{"formula": "layered hexagonal aluminum nitride", "xc": "r²SCAN+D4", "εs": 19, "experimental value": "AlN (phase not stated): static permittivity 9 (gate dielectric)"}
{"formula": "ordered PbSi0.5Ge1.5", "sg": "P3m1", "xc": "DFT (PBE)", "average DOS within approximately ±0.2 eV of the Fermi level [states/eV per atom]": 0.163}
{"formula": "tetragonal silver(II) oxide", "xc": "DFT (PBEsol)", "volume [A^3/atom]": 13, "experimental value": "volume 13.31 Å³/atom (diffraction)"}
{"formula": "FeCo2Sn3", "sg": "Cmmm", "case": "uniaxial [100] strain of +0.5%", "xc": "DFT (PBEsol)", "average DOS within approximately ±0.2 eV of the Fermi level [states/eV per atom]": 1.052, "near-EF spin polarization [%]": -58.28, "largest single-site spin moment (m_max) [μB]": 1.455, "ΔE vs. the undeformed cell [meV atom⁻¹]": 0.240, "uniaxial tensile stress (negative in compression) [GPa]": 0.912}
{"formula": "Sr2CoWO6", "sg": "I4/m", "xc": "DFT-LDA", "magnetization M [μB per atom]": 0.1}
{"formula": "sodium bismuth sulfide", "sg": "R-3m", "case": "+1.6% equibiaxial strain in (0001)", "xc": "DFT (PBEsol)", "volume [A^3/atom]": 24}
{"formula": "orthorhombic iron diselenide", "xc": "B3LYP", "calculated bandgap energy [eV]": 1.9, "experimental value": "band gap 0.9 eV"}
{"formula": "TiVSe2Te2", "case": "atomically thin sheet, biaxial in-plane strain ε = +2%", "xc": "DFT (PBE)", "average DOS within approximately ±0.2 eV of the Fermi level [states/eV per atom]": 0.512, "near-EF spin polarization [%]": 58.68, "largest single-site spin moment (m_max) [μB]": 1.235}
{"formula": "TaSi5C6", "sg": "P3m1", "xc": "r2SCAN meta-GGA", "average DOS within approximately ±0.4 eV of the Fermi level [states/eV per atom]": 0.155}
{"formula": "TaSiC2", "sg": "R3m", "xc": "DFT (PBEsol)", "volume [A^3/atom]": 12}
{"formula": "ordered Ge0.25Si0.75O2", "sg": "C2/m", "case": "+1% biaxial strain in (100), no Poisson relaxation", "xc": "DFT (PBEsol)", "remark": "doubtful", "ΔE vs. the undeformed cell [meV atom⁻¹]": 3.248}
{"formula": "magnesium zirconate", "sg": "Cm", "case": "-2.4% equibiaxial strain in (001)", "xc": "r2SCAN meta-GGA", "harmonic average of the effective mass of holes over crystal directions [m₀]": 1.867, "ΔE vs. the undeformed cell [meV atom⁻¹]": 13.25, "half-trace of the in-plane stress tensor (compression negative) [GPa]": -7.244}
{"formula": "wurtzite aluminum arsenide", "case": "uniaxial [11-20] strain of -3.6%", "xc": "DFT (PBEsol)", "εs": 11, "experimental value": "unstrained AlAs (zincblende, F-43m): static permittivity 10 (low frequency)"}
{"formula": "RbYTiO4", "sg": "I4mm", "xc": "MACE-MPA-0 (machine-learned potential)", "remark": "without LO-TO splitting", "top zone-centre optical mode [1/cm]": 860}
{"formula": "ordered Si0.5Sn0.5", "sg": "Pmma", "case": "uniaxial strain ∥ [010]: -3%, transverse dimensions constant", "xc": "GFN1-xTB (tight binding)", "lowest ω_opt(Γ) (< 0 if imaginary) [1/cm]": -38.92}
{"formula": "SiWO5", "sg": "Pm", "xc": "DFT (PBEsol)", "mass density [g/cm³]": 5.117, "mean NN distance [Å]": 1.740, "length of lattice vector a [Å]": 5.004, "b [Å]": 3.259, "cell length c [Å]": 6.282, "β angle of the conventional unit cell [°]": 112.4}
{"formula": "α-cristobalite SiO2", "sg": "P41212", "xc": "HSE06@PBE", "calculated bandgap energy [eV]": 7.3, "experimental value": "SiO2 (quartz, P3121): band gap 9.0 eV (approximate)"}
{"formula": "NiAg", "sg": "R-3m", "case": "at 1.5 GPa", "xc": "DFT (PBE)", "remark": "doubtful", "average DOS within approximately ±0.2 eV of the Fermi level [states/eV per atom]": 1.089, "near-EF spin polarization [%]": -57.78}
{"formula": "Na4SSe", "sg": "Amm2", "xc": "DFT (PBE)", "mass density [g/cm³]": 2.536, "mean NN distance [Å]": 2.891, "length of lattice vector a [Å]": 6.734, "b [Å]": 4.805, "cell length c [Å]": 8.217, "mean radius of the first coordination shell around the sodium site [Å]": 3.010}
{"formula": "K4SnS4", "sg": "P-43m", "xc": "DFT (PBE)", "volume [A^3/atom]": 32}
{"formula": "LiPd2Sn", "sg": "Fm-3m", "xc": "DFT (PBE)", "formation energy from the elements [eV/atom]": -0.6}
{"formula": "Ti3VSi4", "sg": "Pmmm", "xc": "WC", "average DOS within approximately ±0.2 eV of the Fermi level [states/eV per atom]": 0.649}
{"formula": "ordered Sc0.5Ga0.5N", "sg": "Imma", "xc": "DFT (PBEsol)", "mass density [g/cm³]": 5.699, "mean NN distance [Å]": 2.148, "length of lattice vector a [Å]": 6.218, "b [Å]": 8.685, "cell length c [Å]": 6.159}
{"formula": "TiNbN2", "sg": "P4/mmm", "xc": "LAK", "remark": "doubtful", "Fermi velocity averaged over the Fermi surface [10⁵ m/s]": 7.884}